DFT results

AlB2-type CrB2 in P6/mmm | BEEF-vdW | longitudinal acoustic velocity (v_L): 9.77 km/s | shear-wave speed: 6.03 km/s | Debye temperature (Θ_D): 995 K; vs experimental value: Debye temperature = 690 K (calorimetric, low temperature, acoustic modes only convention, low-temperature heat capacity)
cubic CdF2 | vdW-DF2 | longitudinal acoustic velocity (v_L): 4.66 km/s | shear-wave speed: 2.13 km/s | Debye temperature (Θ_D): 287 K; vs experimental value: longitudinal speed of sound = 4.838 km/s (fluorite, 295 K, Hill average of single-crystal constants, ultrasonic pulse), transverse speed of sound = 2.26 km/s (fluorite, 295 K, Hill average of single-crystal constants, ultrasonic pulse), Debye temperature = 328 K
alpha-Sm in R-3m | optB86b-vdW | longitudinal acoustic velocity (v_L): 3.04 km/s | shear-wave speed: 1.75 km/s | Debye temperature (Θ_D): 181 K; vs experimental value: longitudinal speed of sound = 2.89 km/s, transverse speed of sound = 1.64 km/s, Debye temperature = 169 K (α, 0 K, from elastic constants)
Mn3Sn in P63/mmc | revPBE+D3 | longitudinal acoustic velocity (v_L): 4.98 km/s | shear-wave speed: 2.74 km/s | Debye temperature (Θ_D): 375 K